With r2SCAN, we obtain for CSi$_3$ (space group R3m, rhombohedral) a volume of 15 Å³ per atom.

With PBEsol, we obtain for niobium monophosphide (NbP) (space group P$\bar{6}$m2, hexagonal) (remark: doubtful) a Drude plasma energy (in the basal plane) of 1.904 eV.

With PBE, we obtain for InTaO4 (space group Cmmm) a volume of 13 Å³ per atom. When InTaO4 (P2/c) is measured, the volume is 11.98 Å³/atom (diffraction).

With vdW-DF-cx, we obtain for Co$_2$CuFe$_2$Ni$_7$ (space group P$\bar{4}$m2, tetragonal) a calculated band gap of 0.0 eV.

Calculations on CSi$_7$ (space group P3m1, trigonal) (-0.8% uniaxial deformation along [11$\bar{2}$0]) with PW91 (remark: doubtful: it includes the strain energy of another functional's geometry) yield an energy relative to the unstrained cell of 0.645 meV/atom.

With PET-OMat-S (machine-learned potential), we obtain for C$_2$Fe$_5$ScSn$_2$ (space group I4/mmm, tetragonal) (remark: not the ground state) a bulk modulus of 75 GPa.

With GW (G0W0@PBE), we obtain for 4H-carborundum ((0001) in-plane biaxial strain of -2.4%) a calculated band gap of 2.9 eV. When unstrained SiC (4H, P63mc) is measured, the band gap is 3.23 eV (300 K).

Calculations on a 2D sheet of plumbous oxide (PbO) with r2SCAN+rVV10+SOC yield an electron affinity of 1.9 eV.